| Compound | Symmetry | Case | Theory | Remark | top zone-centre optical mode [cm-1] | lab value |
|---|---|---|---|---|---|---|
| LuBi2O4Cl | No. 123 | - | PET-OMat-S (machine-learned potential) | without LO-TO splitting | 537 | - |
| Pt2CuZn | No. 65 | - | DFT (PBEsol) | without LO-TO splitting | 238 | - |
| ordered InP0.75Sb0.25 | No. 160 | - | HSEsol | without LO-TO splitting | 337 | - |
| 2H-WS2 | P63/mmc | +6.75% shear strain between [0001] and [1-100] | rev-vdW-DF2 | without LO-TO splitting | 434 | WS2 (P63/mmc): highest zone-centre phonon 438 cm⁻¹ (at 300 K, by infrared reflectance, on a pressed pellet) |